Simulation summary

Within GGA-PBE, TmCr$_2$Rh$_2$ in Fddd is found to have a cell length a of 4.963 Å, a unit-cell parameter b of 10.27 Å and a c of 13.99 Å. Fe$_2$PtNi$_5$ in Pmmm (-1.2% (100) biaxial strain) was studied in GGA-PBEsol, where its cell length a equals 3.615 Å, its unit-cell parameter b equals 3.525 Å, its c equals 7.006 Å, its calculated density equals 11.16 g cm⁻³, its avg. NN distance r$_{NN}$ equals 2.456 Å and its shortest Fe–neighbor distance in the first coordination shell equals 2.424 Å. Cr$_3$Fe$_3$Sn$_2$ in P$\bar{6}$m2 (ε_[0001] = -2%, uniaxial) was studied in GGA-PBE, where its cell length a equals 5.533 Å, its c equals 4.261 Å, its calculated density equals 8.245 g cm⁻³, its avg. NN distance r$_{NN}$ equals 2.479 Å, its shortest Sn–neighbor distance in the first coordination shell equals 2.772 Å and its largest Sn–ligand distance in the first coordination shell equals 2.831 Å. AgCuZn$_2$ in P4/mmm (ε_[110] = +3%, uniaxial) was studied in GGA-PBE, where its cell length a equals 3.081 Å, its c equals 6.199 Å, its calculated density equals 8.531 g cm⁻³, its avg. NN distance r$_{NN}$ equals 2.615 Å, its shortest Zn–neighbor distance in the first coordination shell equals 2.567 Å and its largest Zn–ligand distance in the first coordination shell equals 3.081 Å. ordered Ge$_{0.3125}$Si$_{0.6875}$ in Pm (+0.5% (001) biaxial strain) was studied in r²SCAN, where its cell length a equals 6.773 Å, its unit-cell parameter b equals 3.916 Å, its c equals 12.88 Å, its calculated density equals 3.317 g cm⁻³, its avg. NN distance r$_{NN}$ equals 2.375 Å and its shortest Ge–neighbor distance in the first coordination shell equals 2.383 Å. ordered ZnTe$_{0.5}$S$_{0.25}$Se$_{0.25}$ in C2 (Amm2 ordering) was studied in GGA-PBEsol, where its cell length a equals 8.185 Å, its unit-cell parameter b equals 11.52 Å, its c equals 4.091 Å, its calculated density equals 5.405 g cm⁻³ and its avg. NN distance r$_{NN}$ equals 2.443 Å. TmFe2SiC in Cmcm was studied in GGA-PBE, where its cell length a equals 3.700 Å, its unit-cell parameter b equals 10.39 Å and its c equals 6.687 Å. Within GGA-PBEsol, Ga2Pd2Ce in P4/nmm ((110) biaxial strain, ε = -0.75%) is found to have a cell length a of 4.206 Å, a c of 10.38 Å, a calculated density of 8.909 g cm⁻³, an avg. NN distance r$_{NN}$ of 2.615 Å, a shortest Pd–neighbor distance in the first coordination shell of 2.446 Å and a largest Pd–ligand distance in the first coordination shell of 2.521 Å. Experimentally, unstrained Ga2Pd2Ce (P4/nmm) has a = 4.425, c = 9.845 Å (polycrystal, 295 K, powder XRD). Within r2SCAN+D3(BJ), WReS$_4$ in P2$_1$/m (pressure: 2 GPa) is found to have a cell length a of 5.657 Å, a unit-cell parameter b of 3.166 Å, a c of 11.87 Å, a calculated density of 7.846 g cm⁻³, an avg. NN distance r$_{NN}$ of 2.378 Å and a shortest W–neighbor distance in the first coordination shell of 2.380 Å. Hg2Mg3S4Se in R3m (+2% biaxial strain in the (0001) plane) was studied in GGA-PBEsol, where its cell length a equals 4.198 Å, its c equals 48.83 Å, its calculated density equals 4.554 g cm⁻³, its avg. NN distance r$_{NN}$ equals 2.508 Å, its shortest Hg–neighbor distance in the first coordination shell equals 2.555 Å and its largest Hg–ligand distance in the first coordination shell equals 2.614 Å. Within GGA-PBEsol, LiBiZr2Se6 in Pmm2 (at 0.5 GPa) is found to have a cell length a of 5.129 Å, a unit-cell parameter b of 10.31 Å, a c of 5.306 Å, a calculated density of 5.160 g cm⁻³, an avg. NN distance r$_{NN}$ of 2.579 Å and a shortest Bi–neighbor distance in the first coordination shell of 2.785 Å. cubic perovskite barium titanate (ε_[111] = +1%, uniaxial) was studied in GGA-PBE, where its cell length a equals 4.041 Å, its calculated density equals 5.867 g cm⁻³, its avg. NN distance r$_{NN}$ equals 2.186 Å, its shortest O–neighbor distance in the first coordination shell equals 2.021 Å, its largest O–ligand distance in the first coordination shell equals 2.021 Å and its average strain perpendicular to the loading direction equals -0.199 %. Experiment gives unstrained BaTiO3 (cubic perovskite, Pm-3m) a density of 6 g/cm³ (approximate). Experiment gives unstrained BaTiO3 (perovskite, Pm-3m) a = 4.012 Å. ordered Al$_{0.8}$Ga$_{0.2}$N in R3m (+1.6% (0001) biaxial strain) was studied in GGA-PBEsol, where its cell length a equals 3.162 Å, its c equals 37.89 Å, its calculated density equals 3.760 g cm⁻³, its avg. NN distance r$_{NN}$ equals 1.905 Å, its shortest Ga–neighbor distance in the first coordination shell equals 1.944 Å and its largest Ga–ligand distance in the first coordination shell equals 1.959 Å. Within GGA-PBE, Sc$_5$PtSb$_3$ in P6$_3$/mcm is found to have a cell length a of 8.721 Å, a c of 5.958 Å, a calculated density of 6.645 g cm⁻³, an avg. NN distance r$_{NN}$ of 2.879 Å, a shortest Sc–neighbor distance in the first coordination shell of 2.736 Å and a largest Sc–ligand distance in the first coordination shell of 3.177 Å. Within GGA-PBE, ordered Hf$_{0.5}$Zr$_{0.5}$O$_2$ in P$\bar{4}$m2 (-1.5% (001) biaxial strain) is found to have a cell length a of 3.551 Å, a c of 5.292 Å, a calculated density of 8.303 g cm⁻³, an avg. NN distance r$_{NN}$ of 2.057 Å, a shortest O–neighbor distance in the first coordination shell of 2.051 Å and a largest O–ligand distance in the first coordination shell of 2.062 Å. Cu2ZnSnS4 in I-4 (-0.8% uniaxial strain along [001]) was studied in GGA-PBE, where its cell length a equals 5.486 Å, its c equals 10.85 Å, its calculated density equals 4.469 g cm⁻³, its avg. NN distance r$_{NN}$ equals 2.343 Å, its shortest Zn–neighbor distance in the first coordination shell equals 2.366 Å and its largest Zn–ligand distance in the first coordination shell equals 2.366 Å. In the lab, unstrained Cu2ZnSnS4 (I-4) shows a = 5.455, c = 10.88 Å (single crystal, X-ray diffraction). In the lab, unstrained Cu2ZnSnS4 (kesterite, I-4) shows a density of 4.56 g/cm³.